DFT results

gaseous In(vinyl) (name: vinylindium) was studied in r2SCAN-D4//ωB97X-D3(BJ) (remark: not checked against measurements), where its vertical ionization energy equals 7.57 eV, its AIE equals 7.35 eV, its vertical EA equals 0.30 eV, its electron affinity E(optimized neutral) − E(optimized anion) equals 0.41 eV and its anion vertical electron detachment energy (VEDE) equals 0.41 eV.
Within r2SCAN+rVV10, the band of the O-H stretch of hydrogen-bonded OH bonded to two Hf (the higher in wavenumber of 2 such; one mode per cell) at the reacting site after the step O-H* + WF6 → O-WF5* + HF on hydroxylated monoclinic HfO2(-111), with 2.3 terminal OH and 2.3 bridging OH per nm² (1.3 nm² cell) (remark: such values missed their lab check in r2SCAN+rVV10; the product may have lower forms) is found to have a harmonic frequency ω of 3569 cm-1 and a harmonic wavenumber after deuteration (H → D) of 2600 cm-1.
The reaction Si-CH3 + NH3 → Si-NH2 + CH4 of one molecule with one Si-CH3 bond in amorphous organosilicate dielectric (SiCOH) averaging 0.67 methyl groups per silicon atom (simulated as Si27C18O45H54) (at one 1.83 Å bond picked for a low product, with the attacked Si bonded to 3 O and 1 C, and the leaving C to 3 H and 1 Si at angles of 110°, 111° and 113° to the bond, at the transition state) was studied in r2SCAN+rVV10 (remark: the glass is a bond-switching model), where its net charge on the attacked Si by Bader partitioning equals 3.18 e, its net Bader charge on the departing C equals -0.55 e, its partial charge (Bader) on the molecule's N equals -1.52 e and its atoms-in-molecules (AIM) net charge of the transferred hydrogen equals 0.44 e.
Randomly placed Cr atoms on Si sites in Cr3Si [Pm-3n] (6.2 per 100 lattice sites, or 25% of the Si sites, atoms at rest, averaged over directions) was studied in LDA + Kubo-Greenwood on PBEsol geometries (remark: not checked against measurements), where its residual (zero-temperature) resistivity equals 75.3 μΩ-cm and its ratio of residual resistivity ρ0 to defect content equals 12 μΩ cm per % of sites.
polar orthorhombic (Pca21) ZrO2 with Ba on 3.12% of the cation sites and compensating vacancies on 1.56% of the O sites (clamped to the polar phase's (001) plane at -2% biaxial strain, in its own lowest orientation, one quasi-random Zr31BaO63 cell) was studied in HSE06 on r2SCAN+rVV10 geometries (remark: not checked against measurements), where its ΔE_HOMO relative to the polar Pca2_1 film, aligned at the anions equals -0.07 eV and its CBM position referenced to the CBM of the polar Pca21 film, using anion alignment equals -0.10 eV.
An interstitial P atom (P_i) in hafnon (HfSiO4) (each chemical potential set to the energy per atom of the pure element) was studied in rev-vdW-DF2 with HSE06 band edges (remark: a lower state may be missing; not checked against measurements), where its ΔHf (EF = E_VBM + Eg/2) equals 6.60 eV and its thermodynamically stable charge state at EF = E_VBM + Eg/2 equals 1 e.
Y-W co-doped m-Hf0.5Zr0.5O2 (P21/c), 12.5 cat% Y and 6.25 cat% W (zero stress, one Hf13Zr13Y4W2O64 special quasirandom structure (SQS)) was studied in r2SCAN+rVV10, where its mean static relative permittivity at constant strain equals 19.6, its lowest principal static dielectric constant at constant strain equals 15.6, its ε2^S (static, ε1^S ≤ ε2^S ≤ ε3^S, principal values) equals 20.7 and its highest principal component of the static clamped-strain permittivity equals 22.4.
the gas-phase dissociation TeCl(OiPr) → Te(OiPr) + Cl was studied in CCSD(T)//ωB97X-D3(BJ) (remark: not checked against measurements), where its bond dissociation energy at 0 K equals 2.72 eV.
A vacancy of C in C [Fd-3m] (net spin 0 μB at charge +2 and 1 μB at charge +1) was studied in DFT-HSE06 (remark: such values missed their lab check), where its E_rel (q = +2, from the q = +1 geometry) equals 0.12 eV, its SHR in charge state +2, from the geometry of charge state +1 equals 1.3, its effective phonon energy at charge +2, +2/+1 configuration coordinate equals 97 meV, its E_rel (q = +1, from the q = +2 geometry) equals 0.12 eV, its SHR in charge state +1, from the geometry of charge state +2 equals 1.3 and its effective phonon energy at charge +1, +2/+1 configuration coordinate equals 96 meV.
polar orthorhombic (Pca21) ZrO2 with Sr on 3.12% of the cation sites and compensating vacancies on 1.56% of the O sites ((001) film at +2% biaxial strain, one quasi-random Zr31SrO63 cell) was studied in DFT-PBEsol (remark: not checked against measurements), where its lattice parameter a equals 5.372 Å, its lattice parameter b equals 5.157 Å and its lattice constant c equals 5.033 Å.
Within HISS, O at an interstitial site in amorphous In-Ga-Zn oxide (In:Ga:Zn = 1:3:2 at. ratio) (site hosting a peroxide anion at net defect charge 0, cation–O distances 1.92 Å (Ga) and 2.12 Å (Zn) for one atom, 1.89 Å (Ga) and 2.00 Å (Zn) for the other) (remark: a learned potential made the glass; not checked against measurements, and a related check on crystals missed; a single hole may be bound too weakly; one site in one model) is found to have an effective two-electron correlation energy (U_eff) of -0.87 eV.
Within r2SCAN+rVV10, a loss peak (mostly the O-H stretch of hydrogen-bonded OH bonded to Si; the higher in wavenumber of 2 such) in the infrared difference spectrum (after less before, reacting groups only, field normal to the surface, 20 cm-1 line width) of the step Hf-O-H* + ZrCl4 → Hf-O-ZrCl3* + HCl (earlier: HfCl4 binds at O-H and loses Cl as HCl, then H2O replaces the grafted group's Cl with OH, releasing HCl (three times)) on α-cristobalite SiO2(101) with a single-silanol density of 4.9 nm⁻² (supercell cross-section 1.6 nm²) (remark: not checked against measurements; the product may have lower forms) is found to have an integrated IR intensity of a single line as high as the loss peak, per cell of 380 km/mol.
An In atom (bonded to 5 O; 3.78 Å from the defect) at interstitial H (charge -1; as a hydroxyl; nearest metals Zn at 2.3 Å, Zn at 2.6 Å, In at 2.9 Å, In at 3.0 Å and In at 3.3 Å) in amorphous InGaZnO4 with a low mass density of 5.24 g cm⁻³ was studied in DFT-r2SCAN (remark: not checked against measurements; a learned potential made the glass; metals trap two of the electrons, and in HSE06 such forms are almost never as stable as charge +1; without the cell's charged background, about 0.2 eV higher per unit of positive charge; with the core hole its sign may differ), where its In 1s BE shift (initial state only) vs. mean In BE of the defect-free film equals -0.10 eV and its initial-state chemical shift of the In 1s XPS binding energy from the same atom's defect-free value equals 0.09 eV.
Interstitial Ge diffusion in orthorhombic TiSi2 [Fddd] (lattice parameters a < b < c) was studied in DFT-r2SCAN, where its germanium Bader net charge in the minimum-energy state equals -0.62 e, its m_Ge, lowest-energy state equals 0.0 μB, its defect relaxation volume in the ground state equals 20.3 Å3, its minimum Ge-Si distance in the ground state equals 2.55 Å and its minimum Ge-Ti distance in the ground state equals 2.58 Å.
PH3 on H-covered Ru(0001) (θ_H = 1 ML, fcc hollows) (coverage 0.99 × 10¹⁴ cm⁻², molecular state) was studied in rev-vdW-DF2, where its min. d(P–Ru), adsorbate P to surface Ru equals 2.33 Å.
Within LDA on r2SCAN geometries, the T2-type planar fault (I3) lying on (0001) in hexagonal ZnO [P63mc] (remark: not checked against measurements) is found to have a planar fault energy of 51.2 mJ/m².
Cd at a substitutional site (Cd_Si) in Si (charge 0, spin 1, about C3v symmetry, nucleus: Si with 4 Si at 2.35 to 2.36 Å, 3.71 Å from the atom with the most spin, mean of 3 alike) was studied in PBEsol on HSE06 geometries (remark: the ground state is unsure), where its net unpaired spin inside the atomic Voronoi polyhedron equals 0.022 electrons.
An O atom (bonded to 2 In and 1 Ga; to 2 In, 1 Ga and 1 Zn without the defect; 2.55 Å from the defect) at an O vacancy holding two H (charge 0; as two H on metals; the missing O was bonded to 2 In, 1 Ga and 1 Zn; nearest metals In at 2.1 Å, In at 2.1 Å, Ga at 2.3 Å, Zn at 2.8 Å and Ga at 3.3 Å) in amorphous phase of In-Ga-Zn-O with 3:1:2 cation stoichiometry was studied in DFT-r2SCAN (remark: such values missed their lab check; a learned potential made the glass; includes a lasting rearrangement of the glass), where its NQCC C_Q for ¹⁷O equals -2.66 MHz and its asymmetry parameter of the nuclear quadrupole interaction equals 0.79.
the gas-phase ligand exchange Ti(CH3)Cl3 + AlH3 → TiH(CH3)Cl2 + AlH2Cl was studied in ωB97X-D3(BJ), where its reaction entropy change ΔS at 298 K and a pressure of 1 bar equals 31.2 J/(mol K) and its reaction zero-point energy change ΔE_ZPE equals 0.1 kJ/mol.
the gas-phase reaction Ag(C5Me5) → Ag + C5Me5 was studied in PBE0-D3(BJ), where its shortest Ag-C distance to the leaving ligand in the reactant equals 2.176 Å, its longest silver-carbon distance to the departing ligand in the reactant equals 3.453 Å, its Σ(Wiberg-Mayer bond orders) to the leaving ligand equals 0.88, its relaxed force constant of the cleaved bond, before cleavage equals 119 N/m, its Q_Bader(L), L = leaving ligand, reactant geometry equals -0.28 e and its De to unrelaxed fragments equals 146 kJ/mol.
Within PBEsol + non-self-consistent spin-orbit coupling on rescaled r2SCAN geometries, a free-standing (112) nanofilm (thickness 1.74 nm) of tetragonal TaP [I41md] (Ta-terminated upper face, dissimilar lower face, 16 atomic layers) (remark: functionals differ widely on its moments) is found to have a density of states at the Fermi level of 0.387 states/(eV atom).
The reaction Al* + F* + CH4(g) → Al(CH3)* + HF(g) at a top Al atom (originally bonded to 3 O and 3 F) on fluorinated α-Al2O3(0001) with 15.3×10¹⁴ F/cm² (1.37 nm^2 surface supercell) was studied in ωB97M-V//r2SCAN+rVV10 (remark: not checked against measurements), where its ligand-uptake reaction energy equals 2.91 eV.
AlH2Cp adsorbed on Al-terminated Al3Ta(110) was studied in r2SCAN+rVV10//rev-vdW-DF2 (remark: the same calculation in rev-vdW-DF2 missed its lab check), where its formation energy (against AlH2Cp(g)) equals -2.74 eV and its E_f [reference phases: Al(s), CH4(g), H2(g)] equals 4.67 eV.
the aqueous oxidation of the Si-H bond of Si(NH2)3-H (a cluster model of hydrogen-rich nitride or polysilazane) by H2O2 (reactants plus 3 explicit H2O, etchant conc. 1 M, multistep oxidative route) was studied in LC-ωPBE-D3(BJ)/SMD//B3LYP-D4 (remark: this method missed its lab check; the vibrations don't confirm a saddle), where its Gibbs free energy of the first transition state (Si-O bond formation) relative to the separated reactants at 25 °C equals 53.1 kJ/mol.
Measurements on Ti3AlC2 (P63/mmc) find a = 3.06, c = 18.66 Å (powder, X-ray diffraction). alpha-Ti3AlC2 was studied in DFT-r2SCAN, where its lattice parameter a equals 3.0691 Å and its lattice parameter c equals 18.6337 Å.
the second intermediate in the aqueous oxidation of the Si-Si bond of SiH2(OH)-Si(SiH3)3 (a cluster model of silicon) by H2O2 (3 further explicit waters, etchant at 1 mol/L, multistep oxidation; at this point: adduct) was studied in B3LYP-D4/C-PCM, where its Si–Si distance to the leaving group equals 2.352 Å.
benzaldehyde adsorbed on TiN(111), with a full layer of O in the places of the next N (coverage 1.08 × 10¹⁴ cm⁻², molecular state) was studied in r2SCAN+rVV10 (remark: not checked against measurements; an idealized termination; a bond of the surface opens), where its E_ads (negative for stable adsorption) equals -1.06 eV.
LiTaO3 [R3c] (LiNbO3-type structure, in compression along [0001], other stresses relaxed) was studied in DFT-r2SCAN (remark: on a k-mesh that may miss the band edges; past the first instability in r2SCAN), where its computed band-gap energy at 26% strain in compression equals 2.91 eV, its computed band-gap energy at 28% strain in compression equals 2.37 eV, its computed band-gap energy at 28.5% strain in compression equals 2.13 eV, its computed band-gap energy at 29% strain in compression equals 1.95 eV, its computed band-gap energy at 29.5% strain in compression equals 1.74 eV and its computed band-gap energy at 30% strain in compression equals 1.60 eV.
Within DFT (LDA), a 4-layer-thick MoS2 nanosheet with AbA-CaC-BcB-CbC stacking order (site letters run upward through the stack, cations lowercase and anions uppercase) (remark: not checked against measurements; the LDA lacks long-range dispersion) is found to have a per-interface interlayer cohesive energy of 12.73 meV Å⁻².
Within DFT-r2SCAN, Fe substituting for Al at the (110) antiphase boundary in cubic RhAl [Pm-3m] (R = 1/2[1-11], after in-plane sliding away from the ideal structure) is found to have a μ(Fe) at the nearest site to the fault plane of 3.34 μB and a μ(Fe) far from the fault of 3.29 μB.
Within DFT-r2SCAN, an O atom (of a hydroxyl; neighbours In at 2.19 Å (which has 5 O), In at 2.24 Å (6 O), In at 2.32 Å (3 O); H at 1.008 Å; 1.01 Å from the defect) at interstitial H (charge -1; as a hydroxyl; nearest metals In at 2.4 Å, In at 2.6 Å, In at 2.6 Å, In at 2.9 Å and In at 3.0 Å) in amorphous In-Zn mixed oxide with a molar In-to-Zn ratio of 5:1 (remark: such values missed their lab check; a learned potential made the glass; it may ionize in a larger cell; metals trap two of the electrons, and in HSE06 such forms are almost never as stable as charge +1; includes a lasting rearrangement of the glass) is found to have a NQCC C_Q for ¹⁷O of 4.69 MHz and an asymmetry parameter of the nuclear quadrupole interaction of 0.74.
Within r2SCAN+rVV10, a vacuum-separated Hf0.5Zr0.5O2 (110) slab containing 6 cation planes and constructed from the tetragonal structure (space group P42/nmc) (Miller indices referred to a 3.6 × 3.6 × 5.2 Å cell, alternating Hf and Zr planes, 2 O replaced by NH per 26 Å² cell on each surface) (remark: not checked against measurements; it may have no barrier to the lower form; sensitive to the arrangement of H; only metastable; the k-mesh can miss a band edge) is found to have an E_vac − E_CBM(bulk) averaged over both faces of 1.27 eV.